Experiment gives Ti3La2Li2O10 (I4/mmm) at ambient pressure a band gap of 3.64 eV (powder). r2SCAN gives layered perovskite Ti$_3$La$_2$Li$_2$O$_{10}$ (at 16 GPa) a calculated electronic band gap of 2.17 eV. In experiments on Nb2O5 (C2/c), the volume is 11.91 Å³/atom (diffraction). r2SCAN gives B-Nb$_2$O$_5$ an atomic volume of 12.1 Å^3/atom. Experiment gives MgSe (Fm-3m) an electronic permittivity of 5.95 (rock-salt) and a refractive index of 2.44 (rock salt, at 589 nm). PBE gives rock-salt MgSe an average high-frequency dielectric constant of 6.617, a directionally averaged long-wavelength refractive index of 2.572 and an extraordinary minus ordinary refractive index of 0.000. When AlTaO4 (alumotantite, Pbcn) is measured, the density is 7.47 g/cm³. PBEsol gives AlTaO4 [Pnc2] a calculated density of 7.454 g/cm3, an average nearest-neighbor distance of 1.891 angstrom, a cell length a of 4.840 angstrom, a lattice constant b of 4.588 angstrom, a lattice parameter c of 5.457 angstrom and an average nearest-neighbor distance at the 6-coordinate Al site of 1.933 angstrom.